| Formula | Space group | Theory | Result | measured |
|---|---|---|---|---|
| orthorhombic Am₄O₄S₃ | #38 | DFT (r2SCAN) | saturation magnetisation μ_0M_s 1.40 T; spin polarization P at the Fermi energy 100 % | - |
| trigonal PuScNaBr₆ | #163 | r²SCAN+U | saturation magnetisation μ_0M_s 0.24 T | - |
| cubic NiV₆Sb | #200 | DFT (r2SCAN) | saturation magnetisation μ_0M_s 0.41 T; spin polarization P at the Fermi energy 4 % | - |
| cubic Co₆Sc₃Si₂ | #229 | DFT (r2SCAN) | saturation magnetisation μ_0M_s 0.51 T; spin polarization P at the Fermi energy -9 % | - |
| orthorhombic PtRh₂Fe | #25 | DFT (r2SCAN) | saturation magnetisation μ_0M_s 0.85 T; spin polarization P at the Fermi energy -7 % | - |
| monoclinic Pt₃Co | #12 | DFT (r2SCAN) | saturation magnetisation μ_0M_s 0.60 T; spin polarization P at the Fermi energy -32 % | Pt3Co (Pm-3m): saturation magnetisation 0.377 T |
| monoclinic Pt₈Ni₂Fe | #12 | DFT (r2SCAN) | saturation magnetisation μ_0M_s 0.59 T; spin polarization P at the Fermi energy -35 % | - |
| tetragonal Zn₂ZrSc | #123 | DFT (r2SCAN) | saturation magnetisation μ_0M_s 0.071 T; spin polarization P at the Fermi energy -39 % | - |
| monoclinic Pu₃TlF₁₀ | #12 | DFT (r2SCAN) | saturation magnetisation μ_0M_s 0.78 T | - |
| tetragonal Al₄Ni₁₅Sc | #123 | DFT (r2SCAN) | saturation magnetisation μ_0M_s 0.21 T; spin polarization P at the Fermi energy -65 % | - |
| orthorhombic AmFeO₃ | #62 | r²SCAN+U | saturation magnetisation μ_0M_s 1.18 T | - |
| orthorhombic Nb₃CoSe₈ | #25 | r²SCAN+rVV10 | saturation magnetisation μ_0M_s 0.083 T; spin polarization P at the Fermi energy -66 % | - |
| monoclinic Pa₂Li₃KS₆ | #12 | DFT (r2SCAN) | saturation magnetisation μ_0M_s 0.080 T | - |
| tetragonal IrCo₈ | #139 | DFT (r2SCAN) | saturation magnetisation μ_0M_s 1.83 T; spin polarization P at the Fermi energy -58 % | - |
| rhombohedral PuCe₃Na₃S₈ | #166 | r²SCAN+rVV10 | saturation magnetisation μ_0M_s 0.21 T; spin polarization P at the Fermi energy 100 % | - |
| monoclinic Ga₄CaBa₃ | #12 | DFT (r2SCAN) | saturation magnetisation μ_0M_s 0.017 T; spin polarization P at the Fermi energy 14 % | - |
| tetragonal Ir₂FeMo | #139 | DFT (r2SCAN) | saturation magnetisation μ_0M_s 0.55 T; spin polarization P at the Fermi energy -19 % | - |
| orthorhombic Sn₂TaTi₃ | #65 | DFT (r2SCAN) | saturation magnetisation μ_0M_s 0.087 T; spin polarization P at the Fermi energy 28 % | - |
| VFe6Co | P4/mmm | DFT (r2SCAN) | saturation magnetisation μ_0M_s 1.87 T; spin polarization P at the Fermi energy 0.0 % | - |
| tetragonal MnCuK₂Cl₆ | #139 | r²SCAN+U | saturation magnetisation μ_0M_s 0.19 T | - |
| GdNiBC | P4/nmm | DFT (r2SCAN) | saturation magnetisation μ_0M_s 1.67 T; spin polarization P at the Fermi energy 30 % | - |
| Sc5Fe2Au | I4/mcm | DFT (r2SCAN) | saturation magnetisation μ_0M_s 0.12 T; spin polarization P at the Fermi energy -13 % | - |
| orthorhombic Ru₆CrV₅ | #65 | DFT (r2SCAN) | saturation magnetisation μ_0M_s 0.43 T; spin polarization P at the Fermi energy 64 % | - |
| hexagonal VS₂ | #186 | r²SCAN+rVV10 | saturation magnetisation μ_0M_s 0.22 T; spin polarization P at the Fermi energy 73 % | - |
| tetragonal CuFe₃Hf₄ | #123 | DFT (r2SCAN) | saturation magnetisation μ_0M_s 0.047 T; spin polarization P at the Fermi energy -9 % | - |
| orthorhombic IrRu₃V₄ | #47 | DFT (r2SCAN) | saturation magnetisation μ_0M_s 0.45 T; spin polarization P at the Fermi energy 77 % | - |
| cubic WAmRaKO₆ | #216 | DFT (r2SCAN) | saturation magnetisation μ_0M_s 0.45 T | - |
| CaV4O8 | C2/m | r²SCAN+U | saturation magnetisation μ_0M_s 0.42 T | - |
| double perovskite MnNiBi₂O₆ | #14 | r²SCAN+U | saturation magnetisation μ_0M_s 0.50 T | MnNiBi2O6 (monoclinic rock-salt ordered double perovskite, C2): saturation moment per atom 0.41 μB (ceramic, 5 K, SQUID magnetometry) |
| monoclinic VSrO₃ | #11 | r²SCAN+U | saturation magnetisation μ_0M_s 0.15 T | - |
| CoNi2P | Pnma | DFT (r2SCAN) | saturation magnetisation μ_0M_s 0.46 T; spin polarization P at the Fermi energy 1 % | - |
| monoclinic PaBaLiSe₃ | #11 | r²SCAN+rVV10 | saturation magnetisation μ_0M_s 0.13 T; spin polarization P at the Fermi energy 35 % | - |